* SrIr2Al4 (I4/mcm): r2SCAN net magnetic moment μ 0.00 μB per atom
* InLaRh (P6̄2m, hexagonal): r2SCAN volume 23.3 Å³/atom
* Cl₆Na₃Y (Fddd, orthorhombic), metal: Na: r2SCAN+rVV10 reductive stability limit versus sodium metal 0.81 V, first-step Na uptake capacity 108 mAh/g, anodic limit vs. Na 4.22 V, Qox (first step, Na extraction) 96 mAh/g
* zinc-doped GaAs with a dopant concentration of 10^18.8 cm⁻³, annealed at 475 °C after growth at 600 °C, an anion share of 0.33 and a hydrogen partial pressure of 10^−1 bar: VASP (PBEsol with hybrid band edges) log₁₀(p/cm⁻³) 18.80, acceptor level EA 0.0223 eV, supersaturation (μ − μ_sat) -0.122 eV
* calcite-type ScBO3 (R-3c): r2SCAN volumetric mass density 3.44 g/cc, energy relative to the most stable decomposition products -18 meV/atom, cohesive energy Ec 7.02 eV per atom; vs expt.: density 3.47 g/cm³ (calcite, X-ray)
* CuSCN (P63mc), (11-20) surface: r2SCAN+rVV10 specific surface energy 0.21 J/m²
* ZnTe grown at 700 °C (anion share 0.4) with P at a doping level of 10^16.75 cm⁻³: HSE (33% exact exchange) defect energies in mass action log₁₀(p/cm⁻³) 16.73, supersaturation (μ − μ_sat) -0.750 eV
* As₂O₆Pb (P3̄1m, trigonal), (0001) face: r2SCAN+rVV10 E_vac − E_VBM (semilocal DFT) 5.30 eV, semilocal EA 2.13 eV
* BaPbPd (Pnma, orthorhombic): r2SCAN volumetric mass density 8.86 g/cc, cohesive energy Ec 3.65 eV per atom, D(EF) 0.28 per eV per atom
* IrRe (Pmma, orthorhombic), (001) face: r2SCAN specific surface energy 3.15 J/m²
* MnO₇V₂ (C2/m, monoclinic): r2SCAN+U volumetric mass density 3.40 g/cc, energy relative to the most stable decomposition products 83 meV/atom
* Ge₂Ni (Fm3̄m, cubic): r2SCAN formation enthalpy -0.11 eV per atom
* CuRh₂Se₄Tl (R3m, rhombohedral): r2SCAN+rVV10 volume 20.6 Å³/atom
* Ru2Pd2Pt (P-3m1): r2SCAN formation enthalpy 0.02 eV per atom
* SrLaSb (I4/mmm): r2SCAN volume 35.3 Å³/atom
* BaBeHo₂O₅ (P4/mbm, tetragonal), (001) face: r2SCAN specific surface energy 0.55 J/m²
* BHfIn (P3̄m1, trigonal), (0001) face: r2SCAN work function Φ 4.08 eV
* Al₄Ba₂MgSi (Pmmn, orthorhombic), (001) face: PBE specific surface energy 0.21 J/m²
* La₅Tl₃ (P6₃/mcm, hexagonal): PBE volumetric mass density 7.79 g/cc, energy relative to the most stable decomposition products 39 meV/atom, cohesive energy Ec 3.71 eV per atom, D(EF) 1.47 per eV per atom
* YAu (B2) at Au richness 1: VASP (PBEsol) A_{100}/A_total 4.69 %, spread in electron work function (EWF) 247 meV, average surface stress 1.73 N/m
* C15 GdNi₂, H at an interstitial site: r2SCAN interstitial hydrogen binding energy 0.15 eV, relaxation volume of one H interstitial 4.7 Å^3, M_tot(host cell + one H atom) − M_tot(host cell) 0.32 μ_B
* chalcopyrite BCuSe₂ (I4̄2d, tetragonal): an optimally tuned hybrid (PBE-based) optimally tuned short-range exact-exchange fraction 26.0 %, Wannier function spread (tuning orbital) 4.02 Å²
* FNZr (P4̄2₁m, tetragonal): HSE06+D3 net magnetic moment μ 0.00 μB per atom
* half-Heusler LuNiSb (F4̄3m, cubic): r2SCAN volume 20.1 Å³/atom; vs expt.: volume 20.04 Å³/atom (diffraction)
* Ag₂BiO₆Sb (R3, rhombohedral): r2SCAN volume 14.3 Å³/atom
* LaTh₂ (P6/mmm, hexagonal), (101̄0) face: PBE specific surface energy 0.79 J/m²
* SrGaSiH (P3m1): r2SCAN+rVV10 energy relative to the most stable decomposition products -21 meV/atom, cohesive energy Ec 3.56 eV per atom
* Al₈Cu₄Zr (I4/mmm, tetragonal), H at an interstitial site: r2SCAN interstitial hydrogen binding energy -0.77 eV, relaxation volume of one H interstitial 2.8 Å^3, M_tot(host cell + one H atom) − M_tot(host cell) 0.00 μ_B
* Th2Al2C3 (Pnnm): r2SCAN+rVV10 net magnetic moment μ 0.00 μB per atom
* S₂Sr (C2/c, monoclinic), H at an interstitial site: the study of a defect (r2SCAN, against HSE06's band edges) defect formation energy at mid-gap under the most favorable growth conditions 1.76 eV
* AgHg (Pmma, orthorhombic), (100) face: r2SCAN work function Φ 4.37 eV
* AsKS₂Ta₂ (P6₃/mmc, hexagonal), (0001) face: r2SCAN+rVV10 work function Φ 2.49 eV